Calculated properties

At the M06-2X level, MgAg₂GeSSe₃ (Cm) (constrained to the MgAg₂SiSSe₃ lattice) shows a theoretical smallest direct gap of 4.002 eV.
At the HISS level, K2TeS3 (Cc) shows a theoretical smallest direct gap of 3.637 eV.
At the HSE06 hybrid DFT level, Ga₃PAs₂ (Imm2) shows a theoretical smallest direct gap of 1.825 eV.
Experimentally, BN (hexagonal (layered), P63/mmc) has a smallest direct gap of 6.42 eV (film, 300 K, photocurrent excitation spectroscopy). According to TPSSh, r-BN (R3m) (+3% uniaxial strain along [11-20]) has a theoretical smallest direct gap of 5.557 eV.
According to CAM-B3LYP+SOC, CsAgPo (P4/nmm) (+1% (001) biaxial strain) has a theoretical smallest direct gap of 2.438 eV, an energy relative to the unstrained cell of 0.613 meV/atom and a mean in-plane stress, positive in tension of 0.252 GPa.
At the HSE06 hybrid DFT level, InGa3P2Sb2 (P-4m2) (on the lattice of InGa3P2As2) shows a theoretical smallest direct gap of 0.649 eV.
At the GAM level, Ba₂Sr₂P₂O (I4/mmm) shows a theoretical smallest direct gap of 0.755 eV.
At the DD-PBE0 level, BaBeGeO₄ (Cm) shows a theoretical smallest direct gap of 7.253 eV.
According to HSE06 hybrid DFT, Mg₃ZnO₂S₂ (C2) has a theoretical smallest direct gap of 3.542 eV.
According to SOGGA11-X, In2GaAl3Sb6 (C222) has a theoretical smallest direct gap of 2.578 eV.
At the HISS level, In4AlAs3Sb2 (Imm2) shows a theoretical smallest direct gap of 0.826 eV and a hole mass (harmonic mean over directions) of 0.127 m_e.
According to GW (G0W0 from HSE06), RbZnSb (P-6m2) (on the lattice of KZnSb) has a theoretical smallest direct gap of 1.656 eV.
At the HSE06 hybrid DFT level, germanium(IV) nitride (P31c) (+1.2% axial strain in the [112̄0] direction) shows a theoretical smallest direct gap of 3.747 eV.
At the HSE06 hybrid DFT level, Al2B3N5 (Imm2) (+2% biaxial strain in the (001) plane) shows a theoretical smallest direct gap of 4.536 eV.
At the DFT (PBEsol) level, Ba₃MgN₂O (P4/mmm) (remark: doubtful: the gap is so narrow that the bands may be crossed or inverted) shows a theoretical smallest direct gap of 0.121 eV.
According to OFR2, Pb2MgSnTe4 (R-3m) has a theoretical smallest direct gap of 0.747 eV.
According to DD-RSH-CAM, alpha-silver aluminum oxide (+0.5% (0001) biaxial strain) has a theoretical smallest direct gap of 5.147 eV.
At the HSE06 hybrid DFT level, SnBeSeTe (P63mc) shows a theoretical smallest direct gap of 2.385 eV and a hole mass (harmonic mean over directions) of 0.346 m_e.
At the HSE06 hybrid DFT level, InGa₂AlP₄ (Amm2) shows a theoretical smallest direct gap of 2.160 eV.
At the DD-r²SCANH level, RbNa₂NbO₄ (I4̄2m) shows a theoretical smallest direct gap of 7.905 eV.
According to CAM-B3LYP, SrPb₃Ga₄O₁₀ (P1) has a theoretical smallest direct gap of 5.454 eV.
Experimentally, unstrained AgInTe2 (I-42d) has a smallest direct gap of 1.12 eV (300 K, absorption). According to M11, silver indium telluride (I4̄2d) (-1.6% (100) biaxial strain) has a theoretical smallest direct gap of 5.059 eV.
According to DFT (PBEsol), TiPtO4 (I41md) has a theoretical smallest direct gap of 0.668 eV.
At the DD-r²SCANH level, Rb2AuCuSe2 (C2/m) (on the lattice of Cs2AuCuSe2) shows a theoretical smallest direct gap of 3.208 eV.
Experimentally, unstrained MgSe (zincblende, F-43m) has a band gap of 4.0 eV. At the r2SCAN meta-GGA level, zinc blende magnesium selenide ((111) plane strained biaxially by +2.4%, remaining dimensions unchanged) shows a theoretical smallest direct gap of 3.024 eV.
According to DFT-LDA, GeSi₅C₆ (P31m) has a theoretical smallest direct gap of 2.341 eV.
At the DFT (PBEsol) level, In₂GaP₃ (I4̄m2) shows a theoretical smallest direct gap of 0.758 eV.
At the HISS+SOC level, NaAg4Cl5 (I4/mmm) (+1.5% uniaxial strain along [001]) shows a theoretical smallest direct gap of 4.660 eV, an energy relative to the unstrained cell of 0.561 meV/atom and a uniaxial stress, positive in tension of 0.531 GPa.
At the HISS level, InGa₃AlSb₅ (R3m) ((0001) plane strained biaxially by +2%, remaining dimensions unchanged) shows a theoretical smallest direct gap of 0.644 eV, an energy relative to the unstrained cell of 10.08 meV/atom and a mean in-plane stress, positive in tension of 2.614 GPa.
At the HSE06 hybrid DFT level, Mg₂Zn₂S₃Se (P3m1) (constrained to the Cd₂Zn₂S₃Se lattice) shows a theoretical smallest direct gap of 2.975 eV.
At the PBEsol+D3 level, CsH₂N (Cm) shows a theoretical smallest direct gap of 1.837 eV.
According to CAM-B3LYP, MgZnS₂ (P4̄m2) (remark: doubtful: differences from other cells or methods may come from unequal k-meshes, smearings or other settings) has a theoretical smallest direct gap of 6.628 eV.